Computed values

| formula | symmetry | system | method | volume per atom [Å³/atom] | experimental value |
|---|---|---|---|---|---|
| Hg3S2Te | I4/mmm | - | DFT-LDA | 22 | - |
| MoWO6 | Pmm2 | - | DFT (PBE) | 14 | - |
| chalcopyrite CdSnP2 | I-42d | - | MACE-MPA-0 (machine-learned potential) | 26 | - |
| Al2Ga3InN6 | Cm | biaxially strained by +0.75% in the (001) plane | DFT (PBE) | 12 | - |
| AlIn2P2Sb | P3m1 | - | PBE+D3(BJ) | 27 | - |
| NiHfSi2 | P4/mmm | - | DFT (PBE) | 14 | - |
| AlGa3O6 | R3 | +0.75% uniaxial deformation along [0001] | PET-OMat-S (machine-learned potential) | 10 | - |
| Pb2ScSbO6 | Imm2 | biaxially strained by -1.6% in the (100) plane | PET-MAD-S 1.6 (machine-learned potential) | 13 | - |
| Sc5AlN6 | C2/m | - | DFT (PBE) | 11 | - |
| Sn2GePb | P3m1 | - | DFT (PBEsol) | 33 | - |
| PdAgSn8 | C222 | - | DFT (PBEsol) | 24 | - |
| Na3YCl6 (sodium yttrium chloride) | Fm-3m | - | DFT (PBE) | 30 | Na3YCl6 (P21/c): volume = 25.23 Å³/atom (293 K, diffraction) |
| MoWS3Se | P3m1 | - | GFN1-xTB (tight binding) | 18 | - |
| Fe2CoNi | Fm-3m | at 6 GPa | DFT (PBE) | 11 | - |
| NiTiGeSi | Pm | +1% uniaxial deformation along [100] | DFT (PBEsol) | 14 | - |
| YSc6N7 | Immm | - | DFT (PBE) | 12 | - |